Computed values

[HSE] orthorhombic LiFeO2 (Pna21): volume per atom = 11.0 Å3/atom
[r²SCAN+rVV10] cubic PdHg4 (Im-3m), no spin: mass density = 12.48 g/cc, cohesive energy = 1.60 eV per atom, electronic DOS g(EF) = 0.235 per eV per atom
[r²SCAN] cubic Cs2KTiF6 (Fm-3m): volume per atom = 18.8 Å3/atom; vs expt.: volume = 18.93 Å³/atom (diffraction)
[HSE] orthorhombic CsSiF5 (Imm2): volume per atom = 25.9 Å3/atom
[GGA-PBE] monoclinic Cr2GeAs (P21): mass density = 7.60 g/cc, decomposition energy (negative if stable) = 102 meV/atom, cohesive energy = 3.77 eV per atom, electronic DOS g(EF) = 0.77 per eV per atom
[r²SCAN] trigonal Rb4Li2Pr4Bi5 (P-3m1): formation enthalpy = -0.81 eV per atom
[r²SCAN] Sr4Ni2Cr2O11 (C2/m): largest atomic magnetic moment = 1.44 μB, saturation magnetic polarisation Js = 0.00 T, magnetic energy difference ΔE = E_other − EFM (lowest-energy other order) = -82 meV per magnetic atom
[GGA-PBE] cubic MnPdF6 (Fm-3m): largest atomic magnetic moment = 2.63 μB, saturation magnetic polarisation Js = 0.47 T, magnetic energy difference ΔE = E_other − EFM (lowest-energy other order) = 49.6 meV per magnetic atom
[HSE] ilmenite-type CdGeO3: computed direct gap Eg^dir = 3.52 eV
[r²SCAN+rVV10] GaTaO4 (Pnc2): formation enthalpy = -2.72 eV per atom
[PBEsol+DMFT at 600 K, paramagnetic] cubic spinel LiRh2O4, double counting: following, kelvin: 600: DMFT gap in the paramagnetic phase = 0.0 eV, DMFT quasiparticle mass enhancement m*/mb = 1.4, electronic specific heat coefficient γ per formula unit from dynamical mean-field theory = 29.6 mJ/(mol K²), maximum persistent local moment μ_loc (one Cartesian component, paramagnetic DMFT) = 0.3 μB, maximum DMFT instantaneous local moment √⟨m_z²⟩ = 1.22 μB
[r²SCAN] tetragonal Li2Ca4Si2O (I4/mmm): volume per atom = 19.4 Å3/atom
[r²SCAN+rVV10] Ag5PTe4 (Cmc21): mass density = 6.90 g/cc, decomposition energy (negative if stable) = 68 meV/atom, cohesive energy = 2.94 eV per atom
[r²SCAN+D4] triclinic ordered Au3Se0.5S1.5 (P1): mass density = 9.10 g/cc, decomposition energy (negative if stable) = 40 meV/atom
[r²SCAN+U] triclinic Mn7O12 (P-1): formation enthalpy = -1.92 eV per atom
[DD-r²SCANH with spin-orbit coupling] tetragonal HfZr2O6 (P42/nmc): computed energy band gap = 6.57 eV
[r²SCAN] tetragonal ordered Cs0.5Na0.5Co2As2 (I4mm): largest atomic magnetic moment = 0.57 μB, saturation magnetic polarisation Js = 0.00 T, Fermi-level spin polarization magnitude = 0.0 %, magnetic energy difference ΔE = E_other − EFM (lowest-energy other order) = -4 meV per magnetic atom
[r²SCAN+rVV10] cubic Rb3SbSe4 (I-43m): volume per atom = 34.7 Å3/atom
[r²SCAN] MnFe2Ni4Sb4 (P-42m): volume per atom = 17.8 Å3/atom
[PBEsol+DMFT at 600 K with a fixed double counting] hexagonal Lu2Fe3Si (P63/mmc), double counting: fixed, kelvin: 600: minimum of the magnetic-ion character at the VBM and at the CBM (DMFT, 0 if gapless or if the gap is set by a wide band) = 0.0 %
[r²SCAN] monoclinic Tl2TeI6 (P21/c): formation enthalpy = -0.45 eV per atom
[r²SCAN+rVV10] trigonal K3TbAs2 (P-3m1) (remark: 4f moments left out): net spin moment = 0.00 μB/atom
[r²SCAN] cubic MnRuOsSb (F-43m): mass density = 12.88 g/cc, decomposition energy (negative if stable) = 154 meV/atom, cohesive energy = 5.07 eV per atom, electronic DOS g(EF) = 0.37 per eV per atom
[GGA-PBE] cubic Na3VTe4 (P-43m): formation enthalpy = -0.56 eV per atom
[r²SCAN] triclinic Na3CuFe4O8 (P1): net spin moment = 0.00 μB/atom
[r²SCAN] thiogallate-type CdAl2S4: net spin moment = 0.00 μB/atom
[r²SCAN+rVV10] tetragonal Cs4Au2O (I-42m): volume per atom = 37.9 Å3/atom
[HSE] β-GaO(OH): volume per atom = 7.9 Å3/atom; vs expt.: GaO(OH) (Pnma): volume = 8.21 Å³/atom (303 K, diffraction)
[r²SCAN] LuFe4Si2 (P42/mnm): largest atomic magnetic moment = 2.53 μB, saturation magnetic polarisation Js = 1.11 T, Fermi-level spin polarization magnitude = 21 %, magnetic energy difference ΔE = E_other − EFM (lowest-energy other order) = 18 meV per magnetic atom
[r²SCAN+U+V (U and V by linear response)] orthorhombic CoIBr (I212121), element: Co: maximum local magnetic moment (r2SCAN+U+V) = 2.68 μB
[r²SCAN+rVV10] double perovskite Cs2BiCuCl6 (Fm-3m): volume per atom = 28.2 Å3/atom
[r²SCAN] LiTiVF6 (C2/c): computed energy band gap = 0.76 eV